Simulation summary

[BLYP] TaFeBa2O6 in No. 123 (remark: not the ground state): net magnetic moment μ = 0.42 Bohr magnetons per atom
[SCAN] Sn2Fe2Y in No. 139, at the lattice parameters of YPd2Sn2: net magnetic moment μ = 1.10 Bohr magnetons per atom
[PBE+U] FeAg3Cs2O4 in No. 72: net magnetic moment μ = 0.00 Bohr magnetons per atom
[SCAN] Ba2PVN4 in No. 99: net magnetic moment μ = 0.13 Bohr magnetons per atom
[PBEsol+SOC] α-O, C2/c before relaxation: net magnetic moment μ = 1.00 Bohr magnetons per atom
[DFT (LDA)] FeMnSe2F2 in No. 6: net magnetic moment μ = 1.14 Bohr magnetons per atom
[mBEEF] Sr2RuMnO6 in I4/m (remark: not the ground state; doubtful: the run may have ended in a false, metastable or unconverged electronic or spin state): net magnetic moment μ = 0.31 Bohr magnetons per atom
[MS1] ScMn2B6 in Immm, spins alternating (010) planes: net magnetic moment μ = 0.00 Bohr magnetons per atom
[WC] KIn2TiCl6 in R3, -3% uniaxial strain along [1-100]: net magnetic moment μ = 0.10 Bohr magnetons per atom
[PBEsol+SOC] PtCo in No. 123, at the lattice parameters of RuPt: net magnetic moment μ = 1.13 Bohr magnetons per atom [experimental value: unstrained PtCo (P4/mmm): net moment 1.2 μB/atom]
[AM05] VBa2O3 in No. 12: net magnetic moment μ = 0.00 Bohr magnetons per atom
[HSEsol] Hf3CrSc3N8 in No. 166: net magnetic moment μ = 0.19 Bohr magnetons per atom
[DFT (r2SCAN)] UAsTe in I4/mmm: net magnetic moment μ = 0.75 Bohr magnetons per atom [experimental value: saturation moment per atom 0.43 μB (magnetization)]
[HSEsol] Cu2Au8Mn in No. 12: net magnetic moment μ = 0.40 Bohr magnetons per atom
[mBEEF] Pt6Ni2Co3Rh in No. 139: net magnetic moment μ = 0.86 Bohr magnetons per atom
[MS-PBEl] Ga2IrFeLa in No. 119, at the lattice parameters of LaFeIrSi2: net magnetic moment μ = 0.31 Bohr magnetons per atom
[DFT (PBEsol)] CrPt5 in P4/mmm, -0.5% biaxial strain in the (001) plane: net magnetic moment μ = 0.06 Bohr magnetons per atom
[DFT (PBEsol)] Ni2CaO3 in No. 71: net magnetic moment μ = 0.60 Bohr magnetons per atom
[r2SCAN+rVV10] FeI4 in I-42m: net magnetic moment μ = 0.80 Bohr magnetons per atom
[DFT (r2SCAN)] rhombohedral Cr2Se3 in R-3: net magnetic moment μ = 1.20 Bohr magnetons per atom
[DFT (r2SCAN)] Pt8Co4Fe in No. 12, at 8 gigapascals: net magnetic moment μ = 1.09 Bohr magnetons per atom
[HSE12] BaCo2Si in P63/mmc, -3.6% biaxial strain in the (0001) plane, other dimensions held: net magnetic moment μ = 0.90 Bohr magnetons per atom
[DFT (PBEsol)] GaFeRbF6 in No. 149, +2.4% [0001]/[1-100] shear strain: net magnetic moment μ = 0.44 Bohr magnetons per atom
[DFT (PBEsol)] Al4CoGd in No. 63: net magnetic moment μ = 1.17 Bohr magnetons per atom